Simulation summary

Calculations on Ag2K2SeTe in P-6m2 with r2SCAN yield a crystallographic density D_x of 4.687 g/cc, a mean nearest-neighbour (NN) spacing of 2.971 angstrom, an a of 4.681 angstrom, a lattice constant c of 9.346 angstrom and an average of the 12 shortest interatomic distances from the K site of 3.573 angstrom. Calculations on CaPdRuGe2 in I-4m2 with r2SCAN yield a crystallographic density D_x of 7.185 g/cc, a mean nearest-neighbour (NN) spacing of 2.612 angstrom, an a of 4.154 angstrom, a lattice constant c of 10.52 angstrom and an average of the 4 shortest interatomic distances from the Pd site of 2.460 angstrom. With r2SCAN, we obtain for MnNiRhTa in I-4m2 (remark: not the ground state) a crystallographic density D_x of 11.88 g/cc, a mean nearest-neighbour (NN) spacing of 2.672 angstrom, an a of 3.902 angstrom, a lattice constant c of 7.300 angstrom and an average of the 12 shortest interatomic distances from the Mn site of 2.701 angstrom. With HSE06, we obtain for BiCd2SbO6 in R-3 a crystallographic density D_x of 7.915 g/cc, a mean nearest-neighbour (NN) spacing of 2.069 angstrom, an a of 5.750 angstrom, a lattice constant c of 14.32 angstrom and an average of the 6 shortest interatomic distances from the Cd site of 2.408 angstrom. Calculations on AuNb3 in Pm-3n with r2SCAN yield a crystallographic density D_x of 11.14 g/cc, a mean nearest-neighbour (NN) spacing of 2.684 angstrom, an a of 5.214 angstrom and an average of the 12 shortest interatomic distances from the Au site of 2.915 angstrom. In the lab, AuNb3 (Pm-3n) shows a = 5.198 Å (diffraction). Calculations on In2Ca3O6 in I4/mmm with r2SCAN yield a crystallographic density D_x of 4.649 g/cc, a mean nearest-neighbour (NN) spacing of 2.119 angstrom, an a of 4.058 angstrom, a lattice constant c of 19.34 angstrom and an average of the 5 shortest interatomic distances from the In site of 2.067 angstrom. Calculations on K2RbCsO4 in C2 with r2SCAN yield a crystallographic density D_x of 3.464 g/cc, a mean nearest-neighbour (NN) spacing of 2.114 angstrom, an a of 7.061 angstrom, a b lattice parameter of 7.272 angstrom, a lattice constant c of 6.784 angstrom and a ∠(a, c) of the conventional cell of 97.06 °. Calculations on In5AlGa2N8 in Cm with r2SCAN yield a crystallographic density D_x of 6.433 g/cc, a mean nearest-neighbour (NN) spacing of 2.011 angstrom, an a of 22.23 angstrom, a b lattice parameter of 3.375 angstrom, a lattice constant c of 5.890 angstrom and a ∠(a, c) of the conventional cell of 95.20 °.